First-principles data

Q: What does r2SCAN+SOC give for Y2ScHf3Ir6 in Immm?
A: The atomic volume is 18.0 A^3/atom.

Q: What does SevenNet-0 (machine-learned potential) give for monoclinic Al8Sb3P5 in C2, #5?
A: The atomic volume is 24.5 A^3/atom.

Task: estimate the HISS result for Y6AsS5 in C2/m.
Answer: atomic volume 21.4 A^3/atom

Task: estimate the DFT (PBEsol) result for orthorhombic CsAlH2 in Cmcm, #63.
Answer: atomic volume 22.9 A^3/atom

Q: What does HSE06 hybrid DFT give for orthorhombic Sn2MgO3 in Pmn2_1, #31?
A: The atomic volume is 19.5 A^3/atom.

Task: estimate the r2SCAN meta-GGA result for Co2NiAl in R3m (remark: doubtful).
Answer: atomic volume 11.5 A^3/atom

Q: What does DFT (PBEsol) give for monoclinic MgZn2Cd2HgTe6 in Cm, #8?
A: The atomic volume is 32.0 A^3/atom.

Q: What does DFT (PBEsol) give for orthorhombic Ga2BAs2Sb in Imm2, #44?
A: The atomic volume is 20.9 A^3/atom.

Task: estimate the GFN1-xTB (tight binding) result for orthorhombic CaMgTi4O8 in Amm2, #38.
Answer: atomic volume 8.2 A^3/atom

Task: estimate the r2SCAN meta-GGA result for orthorhombic Zr2CoNi2PdGe3 in Amm2, #38.
Answer: atomic volume 14.7 A^3/atom

Task: estimate the PET-OMAD-S (machine-learned potential) result for tetragonal MgRh2Al in P4/mmm, #123.
Answer: atomic volume 13.8 A^3/atom

Q: What does EAM (force field) give for Co2Pd2Ni3 in R3m?
A: The atomic volume is 12.3 A^3/atom.

Q: What does DFT (PBEsol) give for tetragonal ScBiSe in P4/nmm, #129?
A: The atomic volume is 24.2 A^3/atom.

Q: What does DFT (PBEsol) give for cubic cobalt metal (Co) in Fm-3m, #225?
A: The atomic volume is 10.4 A^3/atom.
When it is measured, the volume is 11.13 Å³/atom (291 K, diffraction).

Q: What does MACE-MPA-0 (machine-learned potential) give for rhombohedral MoRuNiSi3 in R3m, #160?
A: The atomic volume is 15.0 A^3/atom.

Q: What does MACE-MPA-0 (machine-learned potential) give for orthorhombic Ni2CuAgSn2 in Amm2, #38?
A: The atomic volume is 17.9 A^3/atom.

Task: estimate the rev-vdW-DF2 result for HfSnTaSe6 in R3.
Answer: atomic volume 25.1 A^3/atom

Task: estimate the MACE-MPA-0 (machine-learned potential) result for PbSe in P63/mmc.
Answer: atomic volume 30.5 A^3/atom
In the lab, PbSe (Fm-3m) shows a volume of 28.71 Å³/atom (diffraction).

Task: estimate the r2SCAN+D3(BJ)-ATM result for orthorhombic Sr6Zn5Al in Cmmm, #65.
Answer: atomic volume 29.1 A^3/atom

Q: What does PET-MAD-S 1.6 (machine-learned potential) give for ZrTaSi in P4/nmm?
A: The atomic volume is 18.2 A^3/atom.

Task: estimate the r2SCAN meta-GGA result for orthorhombic RuPtNi3Al3 in Amm2, #38.
Answer: atomic volume 12.5 A^3/atom

Q: What does DFT (PBEsol) give for tetragonal Ta3WRu2 in P4/mmm, #123?
A: The atomic volume is 15.8 A^3/atom.

Q: What does DFT (PBEsol) give for monoclinic Ta3VFe4P4 in Pm, #6?
A: The atomic volume is 12.1 A^3/atom.

Task: estimate the PET-OMat-S (machine-learned potential) result for tetragonal RhCu3 in I4/mmm, #139.
Answer: atomic volume 12.5 A^3/atom